First-principles data

monoclinic In4Se5 (C2), temperature: 600, carriers: electrons, doping: 19 by phonons at Γ and the response to a field (r2SCAN+rVV10) => static permittivity, as AMSET was given it 20.4, polar phonon's effective energy 14 meV
cubic Ag2LiSb (Fm-3m) by DFT (r2SCAN) => magnetic moment 0.00 μB/atom
tetragonal O12Pb2SrW2Zn3 (I4_1/acd) by r2SCAN+U => magnetic moment 0.00 μB/atom
tetragonal AsCu7Sc (P4/nmm), spin-orbit: if heavy by DFT (r2SCAN) => resistivity at 300 K of a square wire 8 nm wide in r2SCAN, with any correction for spin-orbit coupling 23.4 μΩ cm
trigonal AlAs2LiSi7 (P3m1) by DFT (r2SCAN) => bulk modulus 65 GPa
orthorhombic NaNiO4Sb (Pmc2_1) by a learned potential, quasi-harmonic to first order, on a structure that the potential relaxed and DFT didn't => thermal expansion along c at 300 K by a learned potential 14.5 10⁻⁶/K
tetragonal AlAs4GaGeHg (P-42_1m) by a photodiode's simulation (drift-diffusion, with HSE06's gap and carriers and r2SCAN's spectrum) => photodiode bandwidth 69.37 GHz, bandwidth-efficiency product 58.70 GHz, saturation current density 25072.0 A/cm², quantum efficiency at 940 nm 85 %
Cu2Ti3Nb2O12 (P-1) by hybrid DFT (HSE06) => electronic permittivity 4.94, lowest optical vibration at Γ 49 cm⁻¹, highest vibration at Γ, with the longitudinal shift 958 cm⁻¹
trigonal CHf2I2 (P-3m1) by DFT (r2SCAN) => volume 23.1 Å³/atom
Pb5Bi4Sn2Te11Se2 (P-1), temperature: 600, bands: hse06, doping: 19 by Boltzmann transport with scattering in proportion to the density of states (r2SCAN's bands fitted to HSE06's, with spin-orbit coupling) => Seebeck coefficient with 10¹⁹ electrons per cm³ at 600 K, with scattering in proportion to the density of states -232 μV/K, Seebeck coefficient with 10¹⁹ holes per cm³ at 600 K, with scattering in proportion to the density of states 75 μV/K
orthorhombic AlSiTa (Cmcm) by DFT (r2SCAN) => density 8.57 g/cm³, energy above competing phases 93 meV/atom, cohesive energy 5.74 eV/atom, states at Fermi level 0.21 per eV per atom
rhombohedral GaS (R3m), carriers: electrons by a model fitted to full electron-phonon transport (PBEsol, on bands fitted to HSE06's) (remark: not converged) => best power factor with electrons, as a mean over directions, by a model fitted to full matrix elements 18 μW/(cm K²)
SrTa2V2O11 (Cc) by DFT (r2SCAN) => density 5.12 g/cm³, energy above competing phases -5 meV/atom, cohesive energy 6.61 eV/atom
cubic Bi13O20 (I23) by derived from displacements and Berry phases for the dielectric response (r2SCAN) => lowest polar vibration 39 cm⁻¹
NaLiBa2B2S6 (P21/c), temperature: 300 by Boltzmann equation in r2SCAN => mean lattice thermal conductivity at 300 K by the Boltzmann equation in r2SCAN 0.75 W/(m K), lattice thermal conductivity in its worst direction at 300 K by the Boltzmann equation in r2SCAN 0.58 W/(m K), ratio of the best direction's lattice thermal conductivity to the worst's at 300 K by the Boltzmann equation in r2SCAN 1.48, mean width of the phonons, as a share of their frequency, in r2SCAN at 300 K 4.7 %, share of the lattice thermal conductivity that is tunnelling between modes in r2SCAN at 300 K 29 %
cubic ordered In0.25Ga0.75N (P-43m), temperature: 300 by hybrid DFT (HSE06) => lattice thermal conductivity in its best direction at 300 K by the Boltzmann equation in HSE06 96.05 W/(m K), mean lattice thermal conductivity with one isotope of each element at 300 K by the Boltzmann equation in HSE06 108.75 W/(m K), share of the heat-carrying phonons' scattering that is by four-phonon collisions at 300 K by the Boltzmann equation in HSE06 4.0 %, free path beyond which half of the heat is carried at 300 K by the Boltzmann equation in HSE06 251.9 nm, lattice thermal conductivity along a at 300 K by the Boltzmann equation in HSE06 96.05 W/(m K), lattice thermal conductivity along b at 300 K by the Boltzmann equation in HSE06 96.05 W/(m K) [experimental value: In0.25Ga0.75N (alloy, P63mc): thermal conductivity 2.8 W/(m K) (film, 608 nm, 295 K, time-domain thermoreflectance)]